Simulation summary

Within PET-OMAD-S (machine-learned potential), Mg4SSeTe2 (space group R3m) is found to have a volume per atom of 28.6 Å³/atom.
Pt₃Zn₃Ga₂ (space group Pm, no. 6) was studied in PET-OMat-S (machine-learned potential), where its formation enthalpy equals -0.45 eV per atom.
Within LDA, ZrTe₂ (space group P-3m1, no. 164) is found to have an electronic density of states near the Fermi level (within about 0.2 eV) of 0.314 states/eV per atom, an average band velocity magnitude at EF of 5.272 10⁵ m/s, a Voigt–Reuss–Hill shear modulus of 24.12 GPa, an E_VRH of 58.73 GPa, a C11 of 82.31 GPa and a C12 of 18.34 GPa.
GeCO₄ (space group Cc, no. 9) was studied in PBE, where its electron effective mass equals 0.84 m0.
Within PBE, rock-salt InN (space group Fm-3m) (at 6 GPa) is found to have a theoretical Eg (direct) of 1.229 eV. In the lab, InN (P63mc) at ambient pressure shows a band gap of 0.7 eV (approximate).
wurtzite BeS (space group P6₃mc, no. 186) was studied in MACE-MPA-0 (machine-learned potential), where its C44 equals 44.98 GPa.
Cd₆SSe₂Te₃ (space group C2/m, no. 12) was studied in PET-OMat-S (machine-learned potential), where its frequency of the lowest Γ-point optical mode (negative values denote imaginary frequencies) equals -39.75 cm^-1.
Within MACE-MPA-0 (machine-learned potential), CdI2-type PdTe₂ (uniaxial strain ε = -2% along [1-100]) is found to have a volume per atom of 25.3 Å³/atom. In experiments on unstrained PdTe2 (P-3m1), the volume is 23.90 Å³/atom (113 K, diffraction).
Within PBEsol, MgCd₃Zn₄O₈ (space group Pm, no. 6) (uniaxial strain ε = +2.25% along [001]) (remark: doubtful: the gap is so narrow that the bands may be inverted) is found to have an electron effective mass of 0.09 m0.
Ge was studied in GFN1-xTB (tight binding), where its incompressibility equals 69 GPa. In experiments on Ge (Fd-3m), the bulk modulus is 76.8 GPa.
Y₃Si₆N₁₁ (space group P4bm, no. 100) (-2.25% isotropic strain within the (110) plane) was studied in GFN1-xTB (tight binding) (remark: doubtful), where its harmonic average of the effective mass of holes over crystal directions equals 4.124 m0.
Within PBEsol, scheelite-type YVO₄ is found to have a volume per atom of 11.6 Å³/atom. When YVO4 (I41/amd) is measured, the volume is 13.28 Å³/atom (diffraction).
Within PBE, Ag₅CuSn₂ (space group Pm, no. 6) (+2% isotropic strain within the (001) plane) (remark: doubtful) is found to have a perpendicular strain ε⊥ along the (001) normal of -1.995 %.
Bi₂Te (space group P-3m1, no. 164) (-0.75% isotropic strain within the (0001) plane) was studied in LDA (remark: doubtful), where its electronic density of states near the Fermi level (within about 0.4 eV) equals 0.489 states/eV per atom.
Li₂PdO₂ (space group Immm, no. 71) (+2% isotropic strain within the (100) plane) was studied in PBE, where its a equals 2.995 angstrom, its b equals 3.872 angstrom, its lattice parameter c equals 9.440 angstrom, its ρ_calc equals 4.621 g/cm3, its average nearest-neighbour interatomic distance equals 2.005 angstrom and its smallest first-neighbour distance of oxygen equals 1.991 angstrom. As measured, Li2PdO2 (Immm) has a = 2.975, b = 3.74, c = 9.354 Å (diffraction, on the paper's own axes). As measured, unstrained Li2PdO2 (Li2CuO2 type, Immm) has a density of 4.85 g/cm³ (single crystal, X-ray density, single-crystal X-ray diffraction).
Within r2SCAN, HfTiMo₂ (space group P2/m, no. 10) is found to have an electronic density of states near the Fermi level (within about 0.2 eV) of 1.043 states/eV per atom.
WMoP2Br2 (space group P-6m2) (at 2 GPa) was studied in rev-vdW-DF2, where its ΔV/V equals -2.794 %.
Within PET-OMat-S (machine-learned potential), Sc₅Al₃N₈ (space group Pm, no. 6) ((001)-plane biaxial strain: -2.4%, cell clamped out of plane) is found to have a strain energy of 21.13 meV per atom and an average in-plane normal stress (+ tensile, − compressive) of -14.34 GPa.
Bi2Sb4SeTe8 (space group Cm) was studied in LDA (remark: doubtful: the gap is so narrow that the bands may be inverted), where its harmonic average of the effective mass of holes over crystal directions equals 0.142 m0.
Within PBE0@PBE, Mg₂Cd₃SeTe₄ (space group Cm, no. 8) ([010] axis strained by +3%, remaining dimensions unchanged) is found to have a theoretical energy gap of 2.40 eV.
Within PET-OMat-S (machine-learned potential), SrCd2Sb2 (space group P-3m1) (+2.25% biaxial strain in the (10-10) plane, other dimensions held) is found to have a strain energy of 7.892 meV per atom and an average in-plane normal stress (+ tensile, − compressive) of 1.702 GPa.
ScGaAl2N4 (space group Pm) was studied in revPBE (remark: doubtful), where its harmonic average of the effective mass of holes over crystal directions equals 1.545 m0.
Within PBEsol, TiCrN2 (space group P-6m2) (at 4 GPa) is found to have an electronic density of states near the Fermi level (within about 0.2 eV) of 0.932 states/eV per atom, an average band velocity magnitude at EF of 1.780 10⁵ m/s, a spin polarisation in the vicinity of the Fermi level of 38.48 % and a largest atomic spin magnetic moment of 0.686 Bohr magnetons.
PtCu₃ (space group Pm-3m, no. 221) (at a pressure of 7.5 GPa) was studied in revTPSS (remark: doubtful), where its electronic density of states near the Fermi level (within about 0.2 eV) equals 0.458 states/eV per atom and its average band velocity magnitude at EF equals 5.232 10⁵ m/s.
An isolated sheet of FeGaO₂Br₂ (cell parameters taken from FeGaO₂Cl₂) was studied in PBE+U (remark: doubtful), where its CBM depth below vacuum equals 4.62 eV.
Within PBE, CoCu (space group Pm-3m, no. 221) is found to have a total magnetic moment per atom of 0.73 μB per atom.
Within r2SCAN, CoPt2NiGe4 (space group Pm) (+0.8% uniaxial strain along [100]) is found to have a volume per atom of 14.7 Å³/atom.
TaNb2N3 (space group Immm) was studied in PBEsol, where its formation enthalpy equals -1.18 eV per atom.
ZrV₃Si₄ (space group Pm, no. 6) was studied in PET-MAD-S 1.6 (machine-learned potential), where its incompressibility equals 164 GPa.
MgLu2Se4 (space group Fd-3m) was studied in PBE, where its ρ_calc equals 5.986 g/cm3, its average nearest-neighbour interatomic distance equals 2.668 angstrom, its a equals 11.53 angstrom and its mean bond length between the Lu site and its 6 nearest neighbours equals 2.818 angstrom. In the lab, it shows a = 11.43 Å (powder, experimental value quoted from ICSD).
Within PBE+D3, B₂AlP₂As (space group P3m1, no. 156) (uniaxial strain ε = -1.2% along [0001]) is found to have a strain energy of 1.964 meV per atom and a uniaxial stress (tension positive) of -3.495 GPa.
In₂SeS (space group P-6m2, no. 187) was studied in PBEsol+D3(BJ), where its harmonic average of the effective mass of holes over crystal directions equals 0.146 m0.